SrO (strontia) (Fm3̄m), on the lattice of BaO | LDA | CBM effective mass: 0.30 m_e; vs observed: unstrained SrO (phase not stated): electron mass = 0.54 m_e (600 to 700 K, Hall mobility)
ordered YTa₀.₅Nb₀.₅O₄ (C2) | r2SCAN | CBM effective mass: 3.53 m_e
tetragonal lead titanium oxide | LDA (remark: doubtful) | CBM effective mass: 0.78 m_e
ordered Mg₀.₅Cd₀.₂₅Hg₀.₂₅Te (Cm), +2% biaxial strain in the (010) plane, other dimensions held | PBE | CBM effective mass: 0.09 m_e
hexagonal zinc(II) sulfide, -2.4% uniaxial strain along [11-20] | PBEsol+D3(BJ) | CBM effective mass: 0.18 m_e; vs observed: unstrained ZnS (P63mc): electron mass = 0.28 m_e (experimental value quoted from Madelung's 1992 compilation)
SnSSe (C2/m), +1% uniaxial strain along [010], other dimensions held | PBE+D3(BJ) | CBM effective mass: 0.34 m_e
ThTi2O6 (C2/c), +1% uniaxial strain along [010], other dimensions held | r2SCAN | CBM effective mass: 3.20 m_e
ordered In₀.₅Ga₀.₅P (R3m), -1% biaxial strain in the (0001) plane | PBE | CBM effective mass: 0.07 m_e; vs observed: In0.5Ga0.5P (alloy, F-43m): electron mass = 0.092 m_e (film, optically detected cyclotron resonance)
Cs₂S (caesium sulphide) (P4₂/mnm) | r2SCAN+D3(BJ) | CBM effective mass: 0.44 m_e
InAlO3, sheet | PBEsol | CBM effective mass: 0.48 m_e
ordered ScIn₀.₅Al₀.₅O₃ (R3), +2% biaxial strain in the (0001) plane, other dimensions held | LDA | CBM effective mass: 0.49 m_e
GeSi₂N₄ (P2₁/m) | GFN1-xTB (tight binding) | CBM effective mass: 0.98 m_e
Cs₂AgCrCl₆ (P3̄m1) | LDA (remark: doubtful) | CBM effective mass: 2.27 m_e
ordered PbZr₀.₅Ti₀.₅O₃ (P4/mmm) | mBJ (remark: doubtful) | CBM effective mass: 0.90 m_e
Mg2SSe (P3m1) | PBEsol | CBM effective mass: 0.22 m_e
PbTi₂GeO₆ (P4mm) | r2SCAN (remark: doubtful) | CBM effective mass: 1.19 m_e
ordered ZnS₀.₈Se₀.₂ (I4̄m2) | optB88-vdW | CBM effective mass: 0.15 m_e
PbHgTe₂ (R3m) | r2SCAN+D3(BJ) | CBM effective mass: 0.25 m_e
ordered Ga₀.₆₂₅Al₀.₃₇₅N (Cm), +2% uniaxial strain along [001], other dimensions held | PBEsol | CBM effective mass: 0.21 m_e
LaSiGeTaO₈ (I4̄m2) | PBE (remark: doubtful) | CBM effective mass: 2.27 m_e
AlTaO₄ (aluminium tantalate) (Cmc2₁), -1.5% biaxial strain in the (001) plane | r2SCAN (remark: doubtful) | CBM effective mass: 2.36 m_e
ordered Mg₀.₇₅Cd₀.₂₅O (Pm3̄m), +2% biaxial strain in the (001) plane | BLYP | CBM effective mass: 0.23 m_e
TiO2 (Fd-3m), -2.4% biaxial strain in the (001) plane | PBEsol | CBM effective mass: 0.91 m_e; vs observed: unstrained TiO2 (anatase, I41/amd): electron mass = 1 m_e (smallest effective mass, slightly oxygen-deficient)
In₂Ga₂Al₃P₇ (I4̄m2), -3% uniaxial strain along [001] | r2SCAN | CBM effective mass: 0.39 m_e